AgSn₂Se₃ (Immm), under biaxial strain of +2% in the (001) plane, other dimensions fixed by DFT (r2SCAN) → ⟨dNN⟩ 2.935 Å, minimum first-shell coordination distance d_min of Sn 2.936 Å, distance from Sn to its farthest first-shell neighbor 2.950 Å
CsRbK2Cl4 (P2/m) by DFT-PBEsol → formation energy -1.98 eV per atom
MoRu₅ (Cmmm), at 6 GPa by DFT-PBEsol → density of states N(E) averaged over approximately EF ± 0.2 eV 1.059 states/eV per atom
MoReS₂Te₂ (Cm) by HSE06+D3(BJ) → computed E_gap 0.00 eV
ZnSb₂O₆ (zinc antimonate) (C2/m), at 20 GPa by PET-OMat-S (machine-learned potential) → volume per atom 11.0 A^3/atom; vs measured: ZnSb2O6 (P42/mnm) at ambient pressure: volume = 11.19 Å³/atom (diffraction)
Ta₃Ni₄ (I4/mmm) by EAM (force field) (remark: doubtful: it relaxed to a cell whose proportions differ from the given one's by over 8%) → lowest zone-center optical phonon frequency (negative if imaginary) 57.74 1/cm
InB₅AsSb₅ (P3m1) by OFR2 → density of states N(E) averaged over approximately EF ± 0.4 eV 0.087 states/eV per atom
TaAg (P4/nmm), keeping the TaPd lattice by DFT (r2SCAN) → ⟨dNN⟩ 2.731 Å, average Ag-site bond length (14 nearest neighbors) 2.957 Å
delafossite YCuO₂ (R3̄m) by DFT (r2SCAN) → volume per atom 15.3 A^3/atom
Ba₂Ni₂Sn (C2/c) by DFT-PBEsol → Debye temperature from elastic constants 195.9 K
Ti₃CoPt₂Si₃ (P3m1), under biaxial strain of +2% in the (0001) plane by DFT (r2SCAN) → ε⊥ (normal to the (0001) plane) -1.931 %
K₂CdSnBr₆ (R3) by AM05 → lowest zone-center optical phonon frequency (negative if imaginary) 32.50 1/cm